DFT results

triclinic SbPbF7 (P-1), substitutional Sn on the Pb site (Sn_Pb), 1 of 4 replaced / r²SCAN / calculated widest gap in the density of states around E_F 3.687 eV / calculated gap between the highest occupied and lowest unoccupied levels 3.687 eV
AgNCO (R-3), P substituting for N, 1 in 6 / GW (G₀W₀@r2SCAN) / calculated widest gap in the density of states around E_F 2.619 eV / calculated gap between the highest occupied and lowest unoccupied levels 2.619 eV
monoclinic TaBiBa2O6 (C2/m), substitutional Pd on the Bi site (Pd_Bi), 1 of 4 replaced / HSE / calculated widest gap in the density of states around E_F 1.692 eV / calculated gap between the highest occupied and lowest unoccupied levels 0.000 eV; vs expt.: TaBiBa2O6 (R-3): band gap 3.2 eV (film, 40 nm, optical absorption)
orthorhombic ordered Mg0.75Hg0.25S (Cmmm) / B1WC / calculated widest gap in the density of states around E_F 1.127 eV / calculated gap between the highest occupied and lowest unoccupied levels 1.127 eV
rhombohedral ordered Mg0.5Zn0.5In2O4 (R3m), substitutional Cd on the In site (Cd_In) (4-fold site), 25% Cd substitution / SCAN+rVV10 / calculated widest gap in the density of states around E_F 1.996 eV / calculated gap between the highest occupied and lowest unoccupied levels 0.000 eV
orthorhombic PtCs2SSe (Imm2), neutral Pt-site vacancy (V_Pt), 35 atoms/cell / HSE (remark: doubtful: the moment doesn't fit the electron count, so bands are partly filled on this k-mesh) / calculated widest gap in the density of states around E_F 1.768 eV / calculated gap between the highest occupied and lowest unoccupied levels 0.000 eV / total magnetic moment per cell 1.754 Bohr magnetons / highest spin moment of any atom 0.213 Bohr magnetons
In3Ga2P4Sb (P1), neutral Ga interstitial, 40-atom cell / GGA-PBEsol / calculated widest gap in the density of states around E_F 0.425 eV / calculated gap between the highest occupied and lowest unoccupied levels 0.000 eV
elpasolite BiNaCs2Cl6, neutral Cl-site vacancy (V_Cl), 30 atoms/cell / HSE / calculated widest gap in the density of states around E_F 2.176 eV / calculated gap between the highest occupied and lowest unoccupied levels 1.483 eV / total magnetic moment per cell 1 Bohr magnetons / highest spin moment of any atom 0.362 Bohr magnetons; vs expt.: undoped BiNaCs2Cl6 (Fm-3m): optical gap 3.1 eV (powder, diffuse reflectance)
ZrSHBr, neutral Zr-site vacancy (V_Zr) in a sheet, 48 atoms/cell / r2SCAN+rVV10 / calculated widest gap in the density of states around E_F 1.753 eV / calculated gap between the highest occupied and lowest unoccupied levels 0.288 eV
ceria (CeO2), substitutional C on the O site (C_O), 3.85% C substitution / HSE (remark: doubtful) / calculated widest gap in the density of states around E_F 1.333 eV; vs expt.: undoped CeO2 (Fm-3m): band gap 3.2 eV (bulk)
hexagonal Bi2Ge3O9 (P6_3/m), substitutional Mn on the Bi site (Mn_Bi), 1 of 4 replaced / sX-LDA / calculated widest gap in the density of states around E_F 2.823 eV / calculated gap between the highest occupied and lowest unoccupied levels 2.823 eV / total magnetic moment per cell 4 Bohr magnetons / highest spin moment of any atom 4.033 Bohr magnetons
A-type Gd2O3, substitutional Hf on the Gd site (Hf_Gd), 1 of 12 replaced / HSE / calculated widest gap in the density of states around E_F 5.027 eV / calculated gap between the highest occupied and lowest unoccupied levels 0.000 eV / total magnetic moment per cell 78 Bohr magnetons / highest spin moment of any atom 6.891 Bohr magnetons; vs expt.: undoped Gd2O3 (bixbyite, Ia-3): band gap 5.3 eV
CsRbAuP (P21/m) / r2SCAN-L / calculated widest gap in the density of states around E_F 0.939 eV / calculated gap between the highest occupied and lowest unoccupied levels 0.939 eV
tetradymite-type Sb2SeTe2, substitutional P on the Te site (P_Te), 1 of 14 replaced / HSE06+D3(BJ) / calculated widest gap in the density of states around E_F 0.407 eV / calculated gap between the highest occupied and lowest unoccupied levels 0.000 eV; vs expt.: undoped Sb2SeTe2 (R-3m): band gap 0.34 eV (296 K, optical transmission)
triclinic MoLi4O5 (P-1), substitutional Se on the O site (Se_O) (site 1 of 5), 1 of 20 replaced / AM05 / calculated widest gap in the density of states around E_F 1.721 eV / calculated gap between the highest occupied and lowest unoccupied levels 1.721 eV
trigonal W2InRbO8 (P-3m1) / PBEsol+SOC / calculated widest gap in the density of states around E_F 4.597 eV / calculated gap between the highest occupied and lowest unoccupied levels 4.597 eV
Ca2PdH4 (I4/mmm), neutral Cu interstitial, 35-atom cell / HSE (remark: doubtful) / calculated widest gap in the density of states around E_F 0.373 eV
ST12 Ge / HISS / calculated widest gap in the density of states around E_F 1.309 eV / calculated gap between the highest occupied and lowest unoccupied levels 1.309 eV
cubic Cs2SiH6 (Fm-3m), neutral native H interstitial (H_i), 36 atoms/cell / HISS / calculated widest gap in the density of states around E_F 2.708 eV / calculated gap between the highest occupied and lowest unoccupied levels 0.903 eV / total magnetic moment per cell 1 Bohr magnetons / highest spin moment of any atom 0.046 Bohr magnetons
ZrHf2S4Se2, substitutional vanadium on the Zr site in a sheet, 1 of 4 replaced / r2SCAN+rVV10 / calculated widest gap in the density of states around E_F 0.463 eV
tetragonal AgBGeO4 (I-4) / mBEEF / calculated widest gap in the density of states around E_F 2.310 eV / calculated gap between the highest occupied and lowest unoccupied levels 2.310 eV
rhombohedral Ti2Si5C7 (R3m) / DSH / calculated widest gap in the density of states around E_F 1.789 eV / calculated gap between the highest occupied and lowest unoccupied levels 1.789 eV
In2Ga4PAs5 (Cm), Al substituting for In (next to 2 As and 2 P), 1 in 6 / HSE / calculated widest gap in the density of states around E_F 1.209 eV / calculated gap between the highest occupied and lowest unoccupied levels 1.209 eV
trigonal CdCuLaAs2 (P3m1), substitutional Mg on the Cu site (Mg_Cu), 1 of 6 replaced / HSE / calculated widest gap in the density of states around E_F 0.605 eV / calculated gap between the highest occupied and lowest unoccupied levels 0.000 eV